DFT results

With DFT-LDA, we obtain for tetragonal Ni4Au3 [I4/mmm] (ISPIN = 1) a calculated bandgap of 0.00 eV.
With PET-OMAD-S (machine-learned potential), we obtain for tetragonal Ca5PdAu4 [P4/mmm] a formation energy from the elements of -0.72 eV atom⁻¹.
With PBEsol+U, we obtain for CaLaYCu6 [P6/mmm] an average volume per atom of 18.7 A^3/atom.
Calculations on tetragonal MgHfPtZn [P42/mmc] with TM (remark: doubtful: it includes the strain energy of another functional's geometry) yield an energy relative to the ordered F-43m structure of 30.12 meV/atom.
Calculations on rhombohedral Mn2Co4AlSn [R-3m] with optPBE-vdW yield a formation energy from the elements of -0.21 eV atom⁻¹.
With DFT-LDA, we obtain for low cristobalite (silica) a hole eff. mass (directional harmonic avg.) of 1.786 m0.
With r²SCAN, we obtain for tetragonal VCu2Ge [I4/mmm] (uniaxial strain ε = +2% along [110]) a mean transverse normal strain of -0.589 %.
Calculations on orthorhombic Co4IrNiAl2 [Cmmm] with r2SCAN-L (remark: doubtful: it includes the strain energy of another functional's geometry) yield a formation energy from the elements of -0.22 eV atom⁻¹.
Calculations on tetragonal EuNiSi3 [I4mm] with BEEF-vdW yield a DOS near EF (about ±0.2 eV) of 0.439 states/eV per atom, an electron spin polarization in an energy window around EF of 35.52 % and a highest spin magnetic moment among all atomic sites of 6.468 Bohr magnetons.
Calculations on Sc6MgZnO2 [Fm-3m] (+1.6% biaxial strain in the (110) plane) with PET-OMat-S (machine-learned potential) yield an average volume per atom of 17.9 A^3/atom.
With PET-MAD-S 1.6 (machine-learned potential), we obtain for ilmenite-type zinc metasilicate [R-3] (+1% (10-10) biaxial strain) a ΔE vs. the undeformed cell of 2.205 meV/atom and a half-trace of the in-plane stress tensor (compression negative) of 3.781 GPa.
With SevenNet-l3i5 (machine-learned potential), we obtain for monoclinic Cu2HgSiSeS2Te [Cm] a bulk modulus K of 55 GPa.
Calculations on cubic Rh3Co [Pm-3m] with r²SCAN (remark: doubtful) yield an average volume per atom of 13.3 A^3/atom.
Calculations on ilmenite-type magnesium metagermanate [R-3] (uniaxial strain ε = -0.5% along [0001]) with r²SCAN yield an average volume per atom of 9.7 A^3/atom. As measured, unstrained MgGeO3 (R-3) has a volume of 9.67 Å³/atom (diffraction).
With PBEsol+SOC, we obtain for tetragonal CrMnNi6 [P4/mmm] a magnetic moment per atom of 0.71 Bohr magnetons per atom.
Calculations on monoclinic Al2TaNbO8 [P2] with GGA-PBEsol (remark: doubtful) yield a hole eff. mass (directional harmonic avg.) of 1.549 m0.